## MoMn2Al (Fm-3m), -1.5% biaxial strain in the (001) plane
rVV10 results
electronic density of states near the Fermi level (within about 0.2 eV): 0.802 states/eV per atom
average Fermi velocity: 2.340 10⁵ m/s
spin polarization near the Fermi level: -75.61 %
maximum site-projected spin moment: 0.649 μB
strain-induced change in total energy: 6.671 meV/atom
mean in-plane stress (negative in compression): -5.403 GPa

## SrMg2P2 (P-3m1)
DFT (r2SCAN) results
bulk modulus B: 59 GPa

## Ti3RePd2 (P4/mmm)
r2SCAN+rVV10 results
E_form: -0.55 eV/atom

## AlRhF6 (R-3), +3% uniaxial strain along [1-100], other dimensions held
DFT (r2SCAN) results
strain-induced change in total energy: 3.205 meV/atom
uniaxial stress (tension positive): 2.995 GPa

## AgInGa4Te2S2Se4 (P2)
r2SCAN+D4 results
calculated bandgap energy: 0.83 eV

## SrGe2S3 (P-3m1)
DFT-LDA results
lowest optical phonon frequency at Γ (imaginary shown as negative): -34.75 cm^-1

## GaAl2N3 (I-4m2), +2.4% uniaxial strain along [100]
DFT (r2SCAN) results
cell volume per atom: 10.9 Å^3/atom

## Mg2NiCu3 (R-3m)
PET-OMat-S (machine-learned potential) results
cell volume per atom: 14.0 Å^3/atom

## Cd5HgS4Te2 (P3m1)
PET-OMat-S (machine-learned potential) results
second-order elastic constant C44: 14.01 GPa
ν_VRH: 0.341
longitudinal wave velocity of the polycrystalline aggregate: 3.459 km s⁻¹
polycrystalline transverse sound velocity: 1.698 km s⁻¹
Debye characteristic temperature from elastic data: 183.8 K

## Sr2Ir2GaGe (P4mm)
DFT (r2SCAN) results
electronic density of states near the Fermi level (within about 0.2 eV): 0.484 states/eV per atom

## Al3NP2 (P3m1), -1% biaxial strain in the (0001) plane
hybrid DFT (HSE06) results
unit-cell parameter a: 3.569 Å
c: 9.002 Å
volumetric mass density: 2.624 g/cc
mean nearest-neighbour distance: 2.119 Å
d_min(Al–first shell): 1.888 Å
distance from Al to its farthest first-shell neighbor: 2.344 Å

## Ba5Ta4O15 (P-3m1), -0.8% uniaxial strain along [1-100]
PET-OMat-S (machine-learned potential) results
remark: without LO-TO splitting
highest optical phonon frequency at Γ: 833 cm^-1

## MgTe (P42/mnm)
DFT (PBEsol) results
calculated bandgap energy: 2.34 eV
experiment: MgTe (F-43m): band gap = 3.6 eV

## Mn2Fe2PdCo (P2/m)
DFT (r2SCAN) results
lowest optical phonon frequency at Γ (imaginary shown as negative): 91.36 cm^-1

## Rb2CdGeSe4 (I-42m)
DFT (PBEsol) results
calculated bandgap energy: 1.69 eV

## Sr2ZnSbBi (Cmc21)
PET-OMat-S (machine-learned potential) results
Debye characteristic temperature from elastic data: 178.8 K

## Cu2HgSiS4 (I-42m)
DFT (r2SCAN) results
remark: without LO-TO splitting
highest optical phonon frequency at Γ: 504 cm^-1

## BeZnTeSe (P1)
DFT (r2SCAN) results
cell volume per atom: 22.7 Å^3/atom

## HfTaN (Pmn21)
MACE-MPA-0 (machine-learned potential) results
bulk modulus B: 207 GPa

## RhCu4 (I4/m)
DFT (PBEsol) results
electronic density of states near the Fermi level (within about 0.4 eV): 0.653 states/eV per atom
shear modulus (VRH average): 60.80 GPa
E_Hill: 164.7 GPa
second-order elastic constant C11: 256.1 GPa
second-order elastic constant C12: 145.3 GPa
second-order elastic constant C13: 165.6 GPa

## Cs2AgTlCl5F (I4mm)
hybrid DFT (HSE06) results
remark: doubtful: it includes the strain energy of another functional's geometry
mixing enthalpy with respect to Fm-3m Cs2AgTlF6 and Fm-3m Cs2AgTlCl6: 13.68 meV/atom

## V2Cr3 (I4/mmm), -1% biaxial strain in the (110) plane
MS0 results
electronic density of states near the Fermi level (within about 0.2 eV): 0.650 states/eV per atom
strain-induced change in total energy: 2.577 meV/atom
mean in-plane stress (negative in compression): -3.628 GPa

## Hf2Pb (Cmcm), on the lattice of Ti2Pb
optB86b-vdW results
electronic density of states near the Fermi level (within about 0.2 eV): 0.681 states/eV per atom

## MoSi2-type Au2Al (I4/mmm), -0.5% biaxial strain in the (001) plane
SOGGA results
cell volume per atom: 15.9 Å^3/atom

## Hf2GeN (P63/mmc)
LAK results
electronic density of states near the Fermi level (within about 0.2 eV): 0.327 states/eV per atom

## Hf3NbPdIn (Pm)
DFT (r2SCAN) results
cell volume per atom: 19.7 Å^3/atom

## NaAlSe2 (R-3m)
PET-OMat-S (machine-learned potential) results
shear modulus (VRH average): 28.88 GPa
E_Hill: 71.62 GPa
second-order elastic constant C11: 101.4 GPa
second-order elastic constant C12: 31.92 GPa
second-order elastic constant C13: 19.78 GPa
second-order elastic constant C33: 74.45 GPa

## PtPbF6 (R-3)
hybrid DFT (HSE06) results
calculated bandgap energy: 4.28 eV

## paramontroseite VO2, +3.6% shear strain between [001] and [100]
TPSS results
net magnetization: 0.33 μB per atom

## TaCoNiCu (Pmmm)
DFT (r2SCAN) results
calculated bandgap energy: 0.00 eV

## CaCdCu (P4/nmm)
hybrid DFT (HSE06) results
calculated bandgap energy: 0.00 eV

## ZnSiO3 (R3c)
DFT (r2SCAN) results
remark: without LO-TO splitting
highest optical phonon frequency at Γ: 842 cm^-1